Calculated properties

1. CoFePtNi in P2/m: DFT (PBEsol) net spin moment 1.4 Bohr magnetons per atom [expt.: Fe0.25Co0.25Ni0.25Pt0.25 (alloy, Fm-3m): saturation moment per atom 1.464 μB (magnetization isotherm at 50 K)]
2. CoAgAl in I4mm: DFT (PBEsol) lowest zone-centre optic mode frequency (negative when imaginary) 139.2 cm⁻¹
3. ordered GaAs0.5Sb0.5 in P1, point defect Te(As) (site 2 of 2), 1-in-8 replacement: HSE06 hybrid DFT (remark: doubtful) substitution energy E_sub 1.0 eV
4. PdNi3GeSi3 in R3: r2SCAN meta-GGA unit-cell parameter a 6.454 angstrom, unit cell dimension c 8.209 angstrom
5. VMo4GeSi2 in C2/c: r2SCAN meta-GGA N(E) within ~0.4 eV of E_F 0.551 states/eV per atom
6. Ti5InGa2 in I4/mcm, point defect v(Ga)^{×}, 32-atom supercell: DFT (PBEsol) N(E) within ~0.4 eV of E_F 1.181 states/eV per atom
7. Y4P3Se in I4/mmm: DFT-LDA N(E) within ~0.4 eV of E_F 0.228 states/eV per atom
8. In2AlGaS4 in C2: WC average volume per atom 23 Å3/atom
9. Fe3Al2Si3 in P-1, point defect Sn(Si) (11-fold site), with 8.33% tin: GLLB-SC theoretical widest band gap in the vicinity of the Fermi level 0.375 eV, theoretical gap between the highest occupied and lowest unoccupied levels 0.375 eV [expt.: undoped Fe3Al2Si3 (P-1): band gap 0.18 eV (polycrystal, Arrhenius plot of resistivity)]
10. BaMg2AgGa in I4mm, point defect v(Ba)^{×}, 25-site supercell, all Δμ = 0 relative to the elemental phases: HSE06 hybrid DFT (remark: doubtful: it includes the strain energy of another functional's geometry) formation energy E_f 2.7 eV
11. Ta3TiVC5 (110) in I4mm, 6.6 Å thick film: HSE06 hybrid DFT electron work function 3.5 eV
12. MnFeB2 in Amm2: PBEsol+DMFT highest long-lived on-site d-electron moment in the paramagnetic (PM) phase 1.474 μ_B, largest instantaneous d-shell magnetic moment 2.346 μ_B
13. TiAl2 (010) in Pmmn, 3.7 Å thick film: SG4 (remark: doubtful: it includes the strain energy of another functional's geometry) surface energy σ 1.7 J/m²
14. Cd2Hg2STe3 in Pmm2, point defect H(i)^{×}, 32-site supercell, all Δμ = 0 relative to the elemental phases: AM05 (remark: doubtful: it includes the strain energy of another functional's geometry) formation energy E_f 0.7 eV
15. BiAs2S4 in P1, point defect Te(Bi) (site 1 of 2), 1-in-4 replacement: r2SCAN meta-GGA substitution energy E_sub 1.7 eV
16. Ba4PBr5 in Immm: HSE06 hybrid DFT average volume per atom 40 Å3/atom
17. ZrIrPtZn (100) in I-4m2, 4.1 Å thick film: DFT (PBEsol) electron work function 4.3 eV
18. SnGe2 (001) in I4_1/amd, H-terminated 13.5 Å slab: DFT-LDA surface formation energy with respect to the bulk and H2 molecules 0.199 J/m²
19. LaAu, slab model of the (001) surface, t ≈ 9 Å, outermost Au atoms replaced with Cu: r2SCAN meta-GGA electron work function 2.6 eV
20. V6Ga2CN in C2/m: SCAN N(E) within ~0.4 eV of E_F 0.675 states/eV per atom
21. WNiSi (001) in Pnma, 13.9 Å thick film: DFT (PBEsol) electron work function 4.6 eV
22. Mn2FeAs (110) in F-43m, 8.0 Å thick film: DFT (PBEsol) (remark: doubtful) net spin moment 0.5 Bohr magnetons per atom
23. HgZn2S3 (11-20) in P3m1, 9.7 Å thick film: TM theoretical bandgap 1.6 eV
24. TaNbMoCr (110) in F-43m, 4.4 Å thick film: r2SCAN meta-GGA average nearest-neighbor distance ⟨d_NN⟩ 2.531 angstrom, slab thickness between the outermost nuclei 2.252 angstrom, shortest interatomic distance 2.494 angstrom